Crystal; Symmetry; System; Theory; Result; lab value
raspite-type PbWO₄; -; [100] axis strained uniaxially by -0.5%; GGA-PBE; "cell parameter a 5.668 Å; cell parameter along the b axis 5.088 Å; length of lattice vector c 13.95 Å; ρ_calc 7.978 g/cm3; average nearest-neighbor distance ⟨dNN⟩ 1.943 Å; shortest W nearest-neighbour distance 1.793 Å"; "PbWO4 (P21/c): a = 5.567, c = 13.577 Å (single crystal, single-crystal X-ray diffraction, on the paper's own axes); unstrained PbWO4 (monoclinic, P21/c): density 8.46 g/cm³"
InS; C2/m; -; PET-OMAD-S+D3(BJ) (machine-learned potential); bulk modulus K 57 GPa; -
Fe₆Co; C2/m; -; EAM (force field); wavenumber of the lowest-lying optical phonon at the Brillouin zone centre (negative if imaginary) 101.0 cm^-1; -
W₃Ge₂Si₄; Fmm2; -; GGA-PBEsol; average volume per atom 13.9 Å^3/atom; -
InAlO3; R3m; -; r2SCAN meta-GGA; average volume per atom 10.9 Å^3/atom; -
La₂ScTiO₆; P4/mmm; at the lattice parameters of La₂ScAlO₆; GGA-PBE; "density of states within about 0.2 eV of the Fermi energy 0.390 states/eV per atom; spin polarization P close to the Fermi level 15.06 %; largest local magnetic moment (spin contribution) 0.215 μB"; -
Ga₃AlN₄; Pm; (001) plane strained biaxially by -1.5%; PET-OMAD-S (machine-learned potential); average volume per atom 10.9 Å^3/atom; -
SiGe; P6₃/mmc; -; GGA-PBEsol; formation energy per atom 0.27 eV/atom; -